Calculations on LiCu2Pd2In (space group P-4m2) (2 + 2 superlattice) with DFT-PBEsol yield a calculated band gap of 0.00 eV. With DFT-r2SCAN, we obtain for Ir$_{2}$GaGe (space group Pmc2$_{1}$, no. 26) (1 + 1 superlattice) a calculated band gap of 0.00 eV. Calculations on SnTe$_{2}$ (space group P$\bar{3}$m1, no. 164) with N12-SX yield a calculated band gap of 0.00 eV. Calculations on Cu$_{2}$C$_{2}$N$_{2}$SeS (space group Pc, no. 7) (2 + 2 superlattice) with RS-DDH yield a calculated band gap of 3.87 eV. Calculations on Pd2AuSn (space group Fm-3m) with PBEsol+DMFT yield a calculated band gap of 0.00 eV. With MS-B86bl, we obtain for Y$_{2}$Co$_{3}$Ru$_{3}$Ni$_{4}$ (space group P6/mmm, no. 191) (1 + 1 superlattice) a calculated band gap of 0.00 eV. With PBEsol0, we obtain for Ba$_{2}$ZrTiO$_{6}$ (space group P4/mmm, no. 123) (1 + 1 superlattice) a calculated band gap of 4.00 eV. In experiments on Ba2ZrTiO6 (alloy, Pm-3m), the band gap is 3.3 eV (diffuse reflectance). With DFT-HSE06, we obtain for LaPd$_{2}$SbP (space group P4/nmm, no. 129) a calculated band gap of 0.00 eV. With DFT-HSE06, we obtain for NaSbSe$_{2}$ (space group R$\bar{3}$m, no. 166) a calculated band gap of 1.17 eV. As measured, NaSbSe2 (Fm-3m) has a band gap of 1.3 eV (298 K, approximate). With DFT-PBEsol, we obtain for SrCaRh$_{2}$O$_{2}$ (space group P$\bar{4}$m2, no. 115) (1 + 1 superlattice) a calculated band gap of 0.00 eV. With HSE06+D3(BJ), we obtain for HfZrTi$_{2}$Te$_{8}$ (space group P2/m, no. 10) (1 + 1 superlattice) a calculated band gap of 0.00 eV. With DFT-PBEsol, we obtain for CsKTlGaPb2 (space group Pmm2) (1 + 1 superlattice) a calculated band gap of 0.00 eV. Calculations on Rh$_{2}$PtTi$_{4}$ (space group R$\bar{3}$m, no. 166) with DFT-PBEsol yield a calculated band gap of 0.00 eV. With AM05, we obtain for W$_{2}$Rh$_{4}$CuNi (space group P4/mmm, no. 123) (1 + 1 superlattice) a calculated band gap of 0.00 eV. Calculations on Hf$_{2}$Al$_{3}$ (space group Fdd2, no. 43) with DFT-HSE06 yield a calculated band gap of 0.00 eV. Calculations on a 2D slab of GaTeSiAs (two layers, parallel, Te over Si) with HSE06+D3 yield a calculated band gap of 1.41 eV.